DFT results

[r²SCANh] Hf₂SnN MAX phase in P6₃/mmc: computed VBM–CBM gap = 0.00 eV
[HSE06] Ag₂Al₂TeS₃ in C2: computed VBM–CBM gap = 2.61 eV
[HSE06] Er₂(SeO₃)₃ in P1̄ (remark: 4f levels left out): computed VBM–CBM gap = 5.28 eV
[r²SCANh] BaSr₇Ta₁₆O₄₈ in Cm: computed VBM–CBM gap = 4.67 eV
[HSE06] Dy₂HfO₅ in P1̄ (remark: 4f levels left out): computed VBM–CBM gap = 5.61 eV
[TASK] Na2MgTe2 in Ibam: computed VBM–CBM gap = 4.50 eV
[r²SCANh] TiS₂ in I4₁md, spin-paired calculation: computed VBM–CBM gap = 0.46 eV; vs expt.: TiS2 (1T, P-3m1): band gap = 0.17 eV
[HSE06] PbNiF₄ in P2₁/c: computed VBM–CBM gap = 5.45 eV
[HSEsol] Mg₇RuBe₈Si₁₆P₃₂ in P1: computed VBM–CBM gap = 0.98 eV
[HSE06 with spin-orbit coupling] luzonite-type In₃GaAs₄ in P4̄3m: computed VBM–CBM gap = 0.46 eV; vs expt.: In0.75Ga0.25As (alloy, F-43m): band gap = 0.57 eV (12 K, band-to-band photoluminescence peak)
[an optimally tuned hybrid] PrB₂O₄Cl in P1̄ (remark: 4f levels left out): computed VBM–CBM gap = 8.45 eV
[HSE06] gittinsite (CaZrSi₂O₇): computed VBM–CBM gap = 6.64 eV
[HSE06+D3] galena (PbS) in Fm3̄m: computed VBM–CBM gap = 0.64 eV; vs expt.: band gap = 0.42 eV (NaCl type, 300 K, direct)
[r²SCAN] La₂GaSe in Cmcm: computed VBM–CBM gap = 0.00 eV
[HSE06 with spin-orbit coupling] Cu₂ZnSnSe₂S₂ in Fmm2: computed VBM–CBM gap = 0.81 eV
[DD-RSH-CAM] Ti₂ON₂ in P1: computed VBM–CBM gap = 2.24 eV